Task: estimate the MS-B86bl result for Si$_{2}$Ge$_{3}$C in Imm2, No. 44 (+1% biaxial strain in the (001) plane, other dimensions held).
Answer: calculated electronic band gap 0.00 eV

Task: estimate the DFT (PBEsol) result for AlNa$_{3}$As$_{2}$ in Ibam, No. 72 (remark: doubtful).
Answer: static ε$_{r}$ 17.1

Q: What does PET-OMAD-S+D3(BJ) (machine-learned potential) give for ZrCu$_{2}$S$_{3}$ in C2/m, No. 12?
A: The compression modulus is 70 GPa.

Q: What does HISS give for ScYCTe in P-6m2, No. 187?
A: The average DOS within approximately ±0.2 eV of the Fermi level is 0.072 states/eV per atom, the arithmetic mean of the Voigt and Reuss shear moduli is 66.04 GPa, the VRH Young's modulus is 163.4 GPa, the elastic modulus C$_{11}$ is 179.4 GPa, the elastic modulus C$_{12}$ is 67.00 GPa and the elastic modulus C$_{13}$ is 57.31 GPa.

Task: estimate the PBEsol+U result for H4NiO2Br2 in C2/m.
Answer: maximum spin magnetic moment on a single atom 1.736 μ_B

In experiments on PdTi2 (I4/mmm), the volume is 16.00 Å³/atom (diffraction).
Task: estimate the r2SCAN+D3(BJ)-ATM+SOC result for PdTi$_{2}$ in P4/nmm, No. 129.
Answer: volume 16.1 A^3/atom

Task: estimate the SevenNet-l3i5 (machine-learned potential) result for CaRu2SiGe in I4mm.
Answer: formation energy from the elements -0.64 eV per atom

Q: What does hybrid DFT (HSE06) give for Cd$_{2}$Hg$_{2}$Ba$_{3}$As$_{4}$ in P-3m1, No. 164?
A: The formation energy from the elements is -0.74 eV per atom.

Q: What does HISS give for Sc2Si3Ge in R-3m?
A: The average DOS within approximately ±0.2 eV of the Fermi level is 0.576 states/eV per atom.

Q: What does hybrid DFT (HSE06) give for ZnBe$_{3}$SeTe$_{3}$ in Pm, No. 6 (-2% biaxial strain in the (100) plane)?
A: The calculated direct band gap is 2.132 eV, the total energy per atom referenced to zero strain is 8.175 meV atom⁻¹ and the mean biaxial stress (tension positive) is -2.992 GPa.

Q: What does DFT-LDA give for NaRbBr$_{2}$ in P4/nmm, No. 129?
A: The formation energy from the elements is -1.94 eV per atom.

Task: estimate the DFT-LDA result for TiCuB in P-3m1.
Answer: average DOS within approximately ±0.2 eV of the Fermi level 0.468 states/eV per atom

Task: estimate the MACE-MPA-0 (machine-learned potential) result for BaCaScTaO6 in F-43m.
Answer: formation energy from the elements -3.28 eV per atom

Q: What does DFT (r2SCAN) give for RhPd$_{3}$ in Pm-3m, No. 221 (on the lattice of Pd3Ag)?
A: The mean NN distance is 2.794 angstrom and the average distance from the Rh site to its 12 nearest neighbors is 2.794 angstrom.

Task: estimate the Stillinger-Weber (force field) result for Zn$_{7}$HgS$_{8}$ in P3m1, No. 156.
Answer: arithmetic mean of the Voigt and Reuss shear moduli 21.65 GPa, VRH Young's modulus 59.30 GPa, elastic modulus C$_{11}$ 100.7 GPa, elastic modulus C$_{12}$ 58.07 GPa, elastic modulus C$_{13}$ 62.80 GPa and elastic modulus C$_{33}$ 118.6 GPa

Q: What does MACE-MPA-0 (machine-learned potential) give for HfAlNaO$_{4}$ in I-4, No. 82 (on the lattice of NaAlVO4) (remark: without LO-TO splitting)?
A: The highest-frequency Γ mode without LO–TO splitting is 809 cm⁻¹.

Q: What does optB86b-vdW give for Sr2In2O2Te3 in C2/m (on the lattice of Sr2Bi2O2Te3)?
A: The calculated direct band gap is 0.581 eV.

Q: What does DFT (r2SCAN) give for VNb$_{2}$Si$_{2}$ in P4/mbm, No. 127?
A: The formation energy from the elements is -0.66 eV per atom.

Q: What does rev-vdW-DF2 give for InAuPd$_{2}$ in P4/mmm, No. 123?
A: The lowest zone-center optical phonon frequency (negative if imaginary) is 95.78 cm⁻¹.

Task: estimate the rSCAN result for RhB$_{2}$ in Pmmn, No. 59.
Answer: formation energy from the elements -0.09 eV per atom

Task: estimate the DFT (PBEsol) result for Ti4CN3 in Pmmm.
Answer: compression modulus 293 GPa

Task: estimate the PET-MAD-S 1.6 (machine-learned potential) result for BaTeI in Immm, No. 71.
Answer: compression modulus 17 GPa

When unstrained GeCu2O4 (I41/amd) is measured, the ordered moment is 0.89 μB (for Cu, 2 K, neutron powder diffraction).
Task: estimate the DFT-LDA result for GeCu$_{2}$O$_{4}$ in Fddd, No. 70 (-1% biaxial strain in the (110) plane).
Answer: maximum spin magnetic moment on a single atom 0.000 μ_B

Q: What does hybrid DFT (HSE06) give for Pt$_{4}$Ru$_{3}$Fe in I4/mmm, No. 139 (remark: not the ground state; doubtful)?
A: The frequency of the highest optical mode at Γ in the computed cell is 232.0 cm⁻¹.

Task: estimate the rSCAN result for RuRh$_{5}$ in P4/mmm, No. 123.
Answer: volume 13.7 A^3/atom

Task: estimate the SevenNet-l3i5 (machine-learned potential) result for Ag$_{2}$TiSc in Pmma, No. 51 (remark: doubtful: it relaxed to a cell whose proportions differ from the given one's by over 8%).
Answer: lowest zone-center optical phonon frequency (negative if imaginary) 63.29 cm⁻¹

Q: What does DFT (PBEsol) give for SnCu$_{7}$ in Fm-3m, No. 225?
A: The compression modulus is 148 GPa.

Task: estimate the DFT (r2SCAN) result for Cr3Si-type PtV$_{3}$.
Answer: lowest zone-center optical phonon frequency (negative if imaginary) 94.10 cm⁻¹

In the lab, Mo0.25W0.75S2 (alloy, P63/mmc) shows a band gap of 2.27 eV (1 layer, 300 K, scanning tunnelling spectroscopy).
Q: What does hybrid DFT (HSE06) give for MoW3S8 in P-6m2?
A: The calculated direct band gap is 2.256 eV.

Q: What does DFT (r2SCAN) give for Sn5Ge2Pb3 in Imm2?
A: The volume is 34.6 A^3/atom.

Task: estimate the r2SCAN+D4 result for AlMg$_{2}$AgS$_{4}$ in I-42m, No. 121.
Answer: hole effective mass (harmonic mean over directions) 1.739 m_e

Task: estimate the optB88-vdW result for IrB in P-6m2.
Answer: volume 11.0 A^3/atom